When SiO2 (silicon dioxide) in I4_1/amd is calculated with non-SCC DFTB (tight binding), the volume is 8.2 Å³/atom. Experimentally, SiO2 (P3221) has a volume of 12.56 Å³/atom (diffraction).